Simulation summary

We ran DFT (r2SCAN) on Ba₂Ag₄Sn₃P (space group P-4m2, tetragonal) and found that its a-axis lattice constant is 4.819 Å, its unit-cell parameter c is 11.09 Å, its mass density is 7.046 g/cm³, its mean NN distance is 2.941 Å, its distance from silver to the closest atom in its first coordination shell is 2.750 Å and its maximum first-shell Ag–neighbour separation r_max is 2.803 Å.
When Y₄LuP₅ (space group I4/m, tetragonal) (ε_biax = +2% in the (001) plane) is calculated with DFT (r2SCAN), the a-axis lattice constant is 9.115 Å, the unit-cell parameter c is 5.620 Å, the mass density is 4.876 g/cm³, the mean NN distance is 2.810 Å, the distance from phosphorus to the closest atom in its first coordination shell is 2.810 Å and the maximum first-shell P–neighbour separation r_max is 2.909 Å.
We ran DFT (r2SCAN) on BaZn₂Bi₂ (space group I4/mmm, tetragonal) and found that its a-axis lattice constant is 5.073 Å, its unit-cell parameter c is 11.02 Å, its mass density is 8.031 g/cm³, its mean NN distance is 2.910 Å, its distance from bismuth to the closest atom in its first coordination shell is 2.966 Å and its maximum first-shell Bi–neighbour separation r_max is 2.966 Å.
We ran hybrid DFT (HSE06) on CdTlN₃O₆ (space group R3, rhombohedral) and found that its a-axis lattice constant is 7.713 Å, its unit-cell parameter c is 9.304 Å, its mass density is 4.727 g/cm³ and its mean NN distance is 1.513 Å. Experimentally, CdTlN3O6 (R3) has a = 7.622, c = 9.23 Å (diffraction).
When hexagonal delafossite ScCuO₂ (+0.75% strain applied along the [0001] axis) is calculated with hybrid DFT (HSE06), the a-axis lattice constant is 3.222 Å, the unit-cell parameter c is 11.49 Å, the mass density is 4.519 g/cm³, the mean NN distance is 1.916 Å, the distance from copper to the closest atom in its first coordination shell is 1.846 Å and the maximum first-shell Cu–neighbour separation r_max is 1.846 Å. Experiment gives unstrained ScCuO2 (P63/mmc) a = 3.216, c = 11.408 Å (50 K, diffraction).
When ordered InAs₀.₅Sb₀.₅ (space group Pmc2₁, orthorhombic) is calculated with DFT (r2SCAN), the a-axis lattice constant is 4.465 Å, the lattice parameter b is 7.743 Å, the unit-cell parameter c is 7.354 Å, the mass density is 5.568 g/cm³ and the mean NN distance is 2.698 Å.
We ran hybrid DFT (HSE06) on GeSi₅ (space group C222, orthorhombic) (ε_biax = +3% in the (001) plane) and found that its a-axis lattice constant is 5.632 Å, its lattice parameter b is 16.90 Å, its unit-cell parameter c is 5.348 Å, its mass density is 2.780 g/cm³, its mean NN distance is 2.391 Å and its distance from germanium to the closest atom in its first coordination shell is 2.422 Å.
When Nb₆PdGa (space group Pm-3, cubic) is calculated with DFT (r2SCAN), the a-axis lattice constant is 5.164 Å, the mass density is 8.845 g/cm³ and the mean NN distance is 2.633 Å.
We ran DFT-PBEsol on Pb₂SnSTeSe (space group Cm, monoclinic) and found that its a-axis lattice constant is 22.34 Å, its lattice parameter b is 4.308 Å, its unit-cell parameter c is 7.520 Å, its mass density is 7.513 g/cm³, its mean NN distance is 2.946 Å and its ∠(a, c) of the conventional cell is 109.5 degrees.
We ran hybrid DFT (HSE06) on tetragonal SiS2 (space group I-42d) and found that its a-axis lattice constant is 5.594 Å, its unit-cell parameter c is 8.667 Å, its mass density is 2.258 g/cm³, its mean NN distance is 2.136 Å, its distance from sulfur to the closest atom in its first coordination shell is 2.136 Å and its maximum first-shell S–neighbour separation r_max is 2.136 Å. When it is measured, a = 5.42, c = 8.718 Å (X-ray diffraction). When SiS2 (orthorhombic, Ibam) is measured, the density is 2.02 g/cm³.
When hexagonal CsNiF3 (space group P63/mmc) (no spin) is calculated with DFT (r2SCAN), the a-axis lattice constant is 6.229 Å, the unit-cell parameter c is 5.116 Å, the mass density is 4.801 g/cm³ and the mean NN distance is 2.232 Å. Experiment gives CsNiF3 (BaNiO3 type, P63/mmc) a = 6.23, c = 5.22 Å.
We ran DFT (r2SCAN) on Mo2In2C (space group P63/mmc) (+2% biaxial strain in the (0001) plane) and found that its a-axis lattice constant is 3.219 Å, its unit-cell parameter c is 19.10 Å, its mass density is 8.402 g/cm³, its mean NN distance is 2.418 Å, its distance from indium to the closest atom in its first coordination shell is 2.816 Å and its maximum first-shell In–neighbour separation r_max is 3.219 Å.
We ran DFT (r2SCAN) on V₆WFe (space group Amm2, orthorhombic) (ε_biax = +0.5% in the (001) plane) and found that its a-axis lattice constant is 4.239 Å, its lattice parameter b is 5.999 Å, its unit-cell parameter c is 8.266 Å, its mass density is 8.617 g/cm³, its mean NN distance is 2.534 Å and its distance from vanadium to the closest atom in its first coordination shell is 2.520 Å.
We ran DFT (r2SCAN) on LiScTaCoCu₂Al₃ (space group Pm, monoclinic) (ε_biax = -0.8% in the (001) plane) and found that its a-axis lattice constant is 6.187 Å, its lattice parameter b is 3.808 Å, its unit-cell parameter c is 6.372 Å, its mass density is 6.185 g/cm³, its mean NN distance is 2.468 Å and its distance from lithium to the closest atom in its first coordination shell is 2.595 Å.
When V₂Re₇ (space group P-3m1, trigonal) (ε_biax = -1.6% in the (0001) plane) is calculated with DFT (r2SCAN), the a-axis lattice constant is 4.268 Å, the unit-cell parameter c is 8.073 Å, the mass density is 18.33 g/cm³, the mean NN distance is 2.598 Å, the distance from vanadium to the closest atom in its first coordination shell is 2.601 Å and the maximum first-shell V–neighbour separation r_max is 2.704 Å.
When Ca₂Al₂Te₅ (space group P-3m1, trigonal) (ε_biax = -1.6% in the (0001) plane) is calculated with HSE06+D3, the a-axis lattice constant is 4.259 Å, the unit-cell parameter c is 18.48 Å, the mass density is 4.417 g/cm³, the mean NN distance is 2.738 Å, the distance from tellurium to the closest atom in its first coordination shell is 2.496 Å and the maximum first-shell Te–neighbour separation r_max is 3.117 Å.
We ran DFT (r2SCAN) on Cs₂PdSe₂ (space group Immm, orthorhombic) and found that its a-axis lattice constant is 3.862 Å, its lattice parameter b is 7.902 Å, its unit-cell parameter c is 10.74 Å, its mass density is 5.372 g/cm³ and its mean NN distance is 2.978 Å.
We ran DFT (r2SCAN) on ordered LaP₀.₂As₀.₈ (space group Immm, orthorhombic) and found that its a-axis lattice constant is 4.363 Å, its lattice parameter b is 6.172 Å, its unit-cell parameter c is 21.82 Å, its mass density is 5.795 g/cm³ and its mean NN distance is 3.074 Å.
When Au₆In₂Sn (space group C2/m, monoclinic) is calculated with DFT (r2SCAN), the a-axis lattice constant is 4.906 Å, the lattice parameter b is 17.03 Å, the unit-cell parameter c is 4.890 Å, the mass density is 14.09 g/cm³, the mean NN distance is 2.794 Å and the ∠(a, c) of the conventional cell is 118.0 degrees.
When Al₇P₄Sb₃ (space group R3, rhombohedral) is calculated with hybrid DFT (HSE06), the a-axis lattice constant is 10.77 Å, the unit-cell parameter c is 9.975 Å, the mass density is 3.374 g/cm³, the mean NN distance is 2.437 Å, the distance from antimony to the closest atom in its first coordination shell is 2.624 Å and the maximum first-shell Sb–neighbour separation r_max is 2.653 Å.
We ran DFT-PBEsol on GdSn₃ (space group P4/mmm, tetragonal) and found that its a-axis lattice constant is 4.649 Å, its unit-cell parameter c is 4.643 Å, its mass density is 8.496 g/cm³, its mean NN distance is 3.285 Å, its distance from gadolinium to the closest atom in its first coordination shell is 3.285 Å and its maximum first-shell Gd–neighbour separation r_max is 3.287 Å.
We ran DFT (r2SCAN) on Ba2HfNbO6 (space group Fm-3m) (+2% biaxial strain in the (111) plane) and found that its a-axis lattice constant is 8.331 Å, its mass density is 7.383 g/cm³, its mean NN distance is 2.234 Å, its distance from oxygen to the closest atom in its first coordination shell is 2.061 Å, its maximum first-shell O–neighbour separation r_max is 2.105 Å and its out-of-plane strain normal to (111) is -1.532 %.
We ran DFT (r2SCAN) on Mg₂Pb₅S₅Se₂ (space group Cm, monoclinic) (-2% strain applied along the [010] axis) and found that its a-axis lattice constant is 18.17 Å, its lattice parameter b is 4.005 Å, its unit-cell parameter c is 10.15 Å, its mass density is 6.740 g/cm³, its mean NN distance is 2.755 Å and its distance from selenium to the closest atom in its first coordination shell is 2.836 Å.
We ran r2SCAN+D3(BJ) on C₈H₂₀Cu₂I₂N₄S₄ (space group P-1, triclinic) (at 1 gigapascals) (remark: doubtful: the cell may not be fully relaxed) and found that its a-axis lattice constant is 7.203 Å, its lattice parameter b is 7.837 Å and its unit-cell parameter c is 9.011 Å. Measurements on C8H20Cu2I2N4S4 (P-1) find a = 7.429, b = 8.076, c = 9.614 Å (single crystal, 296 K, single-crystal X-ray diffraction, on the paper's own axes).